Computed values

We ran HSE06 on orthorhombic TlPbF3 [#62] and found that its volume is 21.1 Å³ per atom.
When L21 Co2VAl is calculated with r2SCAN, the largest atomic moment is 1.12 μB, the magnetisation is 0.50 T, the size of the spin polarisation at Fermi level is 100 % and the lead of parallel spins over the best other order is 99 meV per magnetic atom. Experimentally, it has an ordered moment of 0.92 μB (for Co) and a saturation moment per atom of 0.412 μB (L2_1/B2, partial B2 disorder).
When Ba2Ag4Se5 [C2/m] is calculated with HISS, the calculated band gap by HISS is 1.87 eV and the calculated excess of the least direct gap over the band gap by HISS is 0.00 eV.
We ran r2SCAN on the (001) surface of SbAs3O9 [P21/c] and found that its surface energy is 0.40 J/m².